How well do first-principles methods describe SrFeSn(PO4)3 (R-3)?

Volume. Calculations give 13.14 Å³/atom with r2SCAN+U. Experiment gives 12.94 Å³/atom (diffraction).